## BaZrAs2 (P63/mmc)
optB88-vdW results
remark: without LO-TO splitting
top zone-centre optical mode: 215 cm^-1

## RuPd5 (P-62m), -1.5% [11-20] uniaxial strain
r2SCAN meta-GGA results
remark: doubtful: the average over energy may be far from the value at the Fermi level itself, and can even change the other way
average DOS within approximately ±0.2 eV of the Fermi level: 1.822 states/eV per atom

## PdSe2 (Pa-3), +0.75% biaxial strain in the (001) plane
optB86b-vdW results
theoretical E_gap: 0.00 eV
experiment: unstrained PdSe2 (layered pentagonal, Pbca): band gap 0.5 eV (optical transmission and reflection)

## KAl2NbO6 (C2/m)
DFT (PBEsol) results
remark: doubtful
electron effective mass: 1.90 mₑ

## BaPb3Se4 (Cmmm)
DFT (PBEsol) results
bulk modulus K: 50 GPa

## ScPdNi4 (F-43m), -3% [110] uniaxial strain
SG4 results
average volume per atom: 12.3 Å^3/atom

## Al3BP3N (Pmm2)
HSE03+SOC results
theoretical E_gap: 0.90 eV

## InTe (Fm-3m), -1% uniaxial strain along [111]
MS2 results
average DOS within approximately ±0.2 eV of the Fermi level: 0.452 states/eV per atom
average Fermi velocity: 10.23 10⁵ m/s
ΔE vs. the undeformed cell: 0.386 meV/atom
axial stress under uniaxial loading (tensile positive): -0.352 GPa